First-principles data

compound & symmetry & case & theory & remark & computed smallest direct gap [eV] & lab value \\
\hline
paraelectric LiTaO$_{3}$ & - & uniaxial strain ∥ [0001]: -1% & HSE06@PBE & doubtful: the step to a band edge, which was taken from another method's bands, may not hold here & 5.223 & unstrained LiTaO3 (R3c): smallest direct gap 4.9 eV (298 K) \\
Ruddlesden–Popper Li$_{2}$SrNb$_{2}$O$_{7}$ & I4/mmm, no. 139 & +1.5% [001] uniaxial strain, lateral dimensions fixed & HSE06@PBE & - & 3.946 & - \\
LaGa$_{3}$B$_{4}$O$_{12}$ & R32, no. 155 & in the LaSc$_{3}$B$_{4}$O$_{12}$ lattice & HSE & - & 5.093 & - \\
cadmium zinc sulfide Cd$_{6}$ZnS$_{7}$ & Cm, no. 8 & shear strain of +2.25% between the [100] and [010] directions & GGA-PBE & - & 1.208 & - \\
WMoS$_{2}$Se$_{2}$ & P$\bar{6}$m2, no. 187 & at a pressure of 2 GPa & LDA (VWN) & - & 0.799 & WMoS2Se2 (alloy, P63/mmc): optical gap 1.74 eV (nanostructure, UV-Vis absorbance) \\
Ga3AlN4 & Pm & -2.25% biaxial strain in the (001) plane & HSE06@PBE & - & 3.661 & Ga3AlN4 (alloy, P63mc): band gap 3.95 eV (film, 106 nm, 300 K, spectroscopic ellipsometry) \\
lead zirconium titanium oxide Pb$_{2}$ZrTiO$_{6}$ & P4/mmm, no. 123 & - & BLYP & - & 2.350 & - \\
barium calcium titanium oxide BaCaTi$_{2}$O$_{6}$ & P4/mmm, no. 123 & uniaxial strain ∥ [110]: -1% & B3LYP & - & 3.818 & - \\
yttrium scandium nitride YSc$_{4}$N$_{5}$ & Immm, no. 71 & shear strain of +1.5% between the [100] and [010] directions & r²SCAN & - & 0.898 & - \\
LaLuO3 & P3m1 & at 16 GPa & GGA-PBE & - & 4.512 & LaLuO3 (perovskite, Pnma) at ambient pressure: optical gap 5.6 eV \\
α-quartz SiO2 & P3221 & +1% biaxial strain in the (0001) plane & PBEsol+D3(BJ) & - & 5.973 & unstrained SiO2 (P42/mnm): optical gap 8.75 eV (single crystal, 290 K, optical absorption threshold) \\
GeSn$_{3}$O$_{4}$ & - & nanosheet & HSE06@PBE & - & 3.669 & - \\
Ge$_{2}$SnSiO$_{8}$ & Pmmm, no. 47 & in the Hf$_{2}$SnSiO$_{8}$ lattice & LAK & - & 0.834 & - \\
orthorhombic GeSe & - & uniaxial strain ∥ [001]: +1.5% & HSE & - & 1.438 & unstrained GeSe (Pnma): smallest direct gap 1.15 eV (single crystal, room-temperature absorption) \\
tungsten molybdenum sulfide WMoS$_{4}$ & P$\bar{6}$m2, no. 187 & uniaxial strain ∥ [11$\bar{2}$0]: -2.4% & PBE0@PBE & - & 2.919 & unstrained WMoS4 (alloy, P63/mmc): smallest direct gap 1.85 eV (photoluminescence) \\
GaAl3N4 & P3m1 & -1.5% biaxial strain in the (0001) plane & GW (G₀W₀@PBE) & - & 4.888 & Al0.75Ga0.25N (alloy, wurtzite, P63mc): band gap 5.25 eV (film, 300 K, deep-UV photoluminescence) \\